Computed values

With r²SCAN, we obtain for Mg2Cu3Ge [R-3m] a phonon-limited basal-plane resistivity at 300 K of 8.563 micro-ohm cm, a phonon-limited electrical resistivity ρc at 300 K of 7.680 micro-ohm cm, a λ of 0.273 and an electronic mean free path ℓ at 300 K of 16.29 nm.
With GGA-PBEsol, we obtain for V2Cu2C [R-3m, #166] (with the lattice vectors of V2Pd2C) a phonon-limited basal-plane resistivity at 300 K of 48.13 micro-ohm cm, a phonon-limited electrical resistivity ρc at 300 K of 61.54 micro-ohm cm, a λ of 0.616 and an electronic mean free path ℓ at 300 K of 2.243 nm.
Calculations on Lu2AuCuGe2 [P3m1, #156] with GGA-PBEsol (remark: doubtful) yield a phonon-limited basal-plane resistivity at 300 K of 30.03 micro-ohm cm, a phonon-limited electrical resistivity ρc at 300 K of 89.71 micro-ohm cm, a λ of 0.118 and an electronic mean free path ℓ at 300 K of 19.66 nm.
Calculations on Ta3In [P4/mmm] (+1.6% uniaxial strain along [001]) with GGA-PBEsol yield a phonon-limited basal-plane resistivity at 300 K of 21.13 micro-ohm cm, a phonon-limited electrical resistivity ρc at 300 K of 52.10 micro-ohm cm, a λ of 0.313 and an electronic mean free path ℓ at 300 K of 6.747 nm.
With GGA-PBEsol, we obtain for anti-CdI2-type ditungsten carbide a phonon-limited basal-plane resistivity at 300 K of 17.57 micro-ohm cm, a phonon-limited electrical resistivity ρc at 300 K of 10.25 micro-ohm cm, a λ of 0.677 and an electronic mean free path ℓ at 300 K of 5.382 nm. In the lab, W2C (L'3 type, hexagonal, P63/mmc) shows a resistivity of 80 μΩ cm. In the lab, W2C (α) shows a resistivity of 80 μΩ cm (298 K).
With r²SCAN, we obtain for RuIr2CuAl4 [P4mm, #99] a phonon-limited basal-plane resistivity at 300 K of 8.041 micro-ohm cm, a phonon-limited electrical resistivity ρc at 300 K of 10.27 micro-ohm cm, a λ of 0.185 and an electronic mean free path ℓ at 300 K of 25.07 nm.
Calculations on TaCoGe [P63mc] with GGA-PBEsol (remark: doubtful) yield a phonon-limited basal-plane resistivity at 300 K of 28.54 micro-ohm cm, a phonon-limited electrical resistivity ρc at 300 K of 82.23 micro-ohm cm, a λ of 0.305 and an electronic mean free path ℓ at 300 K of 51.43 nm.
Calculations on NiAs-type SnCu [P63/mmc] with r²SCAN yield a phonon-limited basal-plane resistivity at 300 K of 5.436 micro-ohm cm, a phonon-limited electrical resistivity ρc at 300 K of 7.248 micro-ohm cm, a λ of 0.349 and an electronic mean free path ℓ at 300 K of 16.19 nm.
With r²SCAN, we obtain for Ti2GaN MAX phase a phonon-limited basal-plane resistivity at 300 K of 21.09 micro-ohm cm, a phonon-limited electrical resistivity ρc at 300 K of 24.14 micro-ohm cm, a λ of 0.294 and an electronic mean free path ℓ at 300 K of 7.583 nm.
Calculations on TaGeSi [P4/mmm, #123] with GGA-PBEsol yield a phonon-limited basal-plane resistivity at 300 K of 9.695 micro-ohm cm, a phonon-limited electrical resistivity ρc at 300 K of 13.98 micro-ohm cm, a λ of 0.273 and an electronic mean free path ℓ at 300 K of 13.22 nm. Experimentally, TaGeSi (P6222) has a resistivity of 60 μΩ cm (298 K).
With r²SCAN, we obtain for Mo2Al [P-3m1, #164] a phonon-limited basal-plane resistivity at 300 K of 12.20 micro-ohm cm, a phonon-limited electrical resistivity ρc at 300 K of 18.70 micro-ohm cm, a λ of 0.460 and an electronic mean free path ℓ at 300 K of 7.644 nm.
With r²SCAN, we obtain for SrRhGe3 [I4mm, #107] a phonon-limited basal-plane resistivity at 300 K of 30.93 micro-ohm cm, a phonon-limited electrical resistivity ρc at 300 K of 23.09 micro-ohm cm, a λ of 0.449 and an electronic mean free path ℓ at 300 K of 7.629 nm.
Calculations on BaCuAlSi2 [I-4m2, #119] with GGA-PBEsol yield a phonon-limited basal-plane resistivity at 300 K of 37.21 micro-ohm cm, a phonon-limited electrical resistivity ρc at 300 K of 59.54 micro-ohm cm, a λ of 0.378 and an electronic mean free path ℓ at 300 K of 7.386 nm.
With r²SCAN, we obtain for Ti3HfCN3 [I4mm, #107] a phonon-limited basal-plane resistivity at 300 K of 16.66 micro-ohm cm, a phonon-limited electrical resistivity ρc at 300 K of 37.91 micro-ohm cm, a λ of 0.600 and an electronic mean free path ℓ at 300 K of 4.816 nm.
Calculations on RuNiAgAl2 [I4mm, #107] ((001) plane strained biaxially by +1.5%) with r²SCAN yield a phonon-limited basal-plane resistivity at 300 K of 10.22 micro-ohm cm, a phonon-limited electrical resistivity ρc at 300 K of 13.65 micro-ohm cm, a λ of 0.215 and an electronic mean free path ℓ at 300 K of 12.51 nm.
Calculations on PtAu [P4/nmm, #129] (2/2 superlattice) with GGA-PBEsol yield a phonon-limited basal-plane resistivity at 300 K of 9.506 micro-ohm cm, a phonon-limited electrical resistivity ρc at 300 K of 12.39 micro-ohm cm, a λ of 0.423 and an electronic mean free path ℓ at 300 K of 11.52 nm. In the lab, Au0.5Pt0.5 (alloy) shows a resistivity of 43.5 μΩ cm (quenched single-phase solid solution, approximate maximum near 50% Au).
Calculations on BaZnGa3 [I-4m2, #119] with r²SCAN yield a phonon-limited basal-plane resistivity at 300 K of 22.98 micro-ohm cm, a phonon-limited electrical resistivity ρc at 300 K of 31.29 micro-ohm cm, a λ of 0.533 and an electronic mean free path ℓ at 300 K of 6.829 nm.
Calculations on AlMoPt6 [P4/mmm, #123] with r²SCAN yield a phonon-limited basal-plane resistivity at 300 K of 31.99 micro-ohm cm, a phonon-limited electrical resistivity ρc at 300 K of 114.8 micro-ohm cm, a λ of 0.528 and an electronic mean free path ℓ at 300 K of 3.372 nm.
Calculations on Zr5VC2N4 [P-6m2, #187] with r²SCAN yield a phonon-limited basal-plane resistivity at 300 K of 33.78 micro-ohm cm, a phonon-limited electrical resistivity ρc at 300 K of 87.53 micro-ohm cm, a λ of 0.348 and an electronic mean free path ℓ at 300 K of 6.607 nm.
With r²SCAN, we obtain for ZrTiMoN3 [P312, #149] a phonon-limited basal-plane resistivity at 300 K of 62.78 micro-ohm cm, a phonon-limited electrical resistivity ρc at 300 K of 75.57 micro-ohm cm, a λ of 0.534 and an electronic mean free path ℓ at 300 K of 2.896 nm.
Calculations on W4TaN5 [P-6m2, #187] with r²SCAN (remark: doubtful) yield a phonon-limited basal-plane resistivity at 300 K of 75.25 micro-ohm cm, a phonon-limited electrical resistivity ρc at 300 K of 94.05 micro-ohm cm, a λ of 2.665 and an electronic mean free path ℓ at 300 K of 1.269 nm.
Calculations on TiPtGe [P-6m2, #187] with r²SCAN yield a phonon-limited basal-plane resistivity at 300 K of 51.10 micro-ohm cm, a phonon-limited electrical resistivity ρc at 300 K of 24.58 micro-ohm cm, a λ of 0.241 and an electronic mean free path ℓ at 300 K of 7.037 nm. As measured, TiPtGe (Pnma) has a resistivity of 1085 μΩ cm (polycrystal, 300 K, four-probe).
With r²SCAN, we obtain for MoTaC2 [P6_3/mmc, #194] a phonon-limited basal-plane resistivity at 300 K of 32.01 micro-ohm cm, a phonon-limited electrical resistivity ρc at 300 K of 79.47 micro-ohm cm, a λ of 0.790 and an electronic mean free path ℓ at 300 K of 2.759 nm.
With r²SCAN, we obtain for CaCuGaAl2 [I4mm, #107] a phonon-limited basal-plane resistivity at 300 K of 9.042 micro-ohm cm, a phonon-limited electrical resistivity ρc at 300 K of 9.323 micro-ohm cm, a λ of 0.289 and an electronic mean free path ℓ at 300 K of 14.77 nm.